Calculated properties

Q: What does PBEsol+D3 give for α-silicon nitride?
A: The calculated smallest direct gap is 4.491 eV.
When Si3N4 (P31c) is measured, the optical gap is 5.6 eV (powder, diffuse reflectance edge).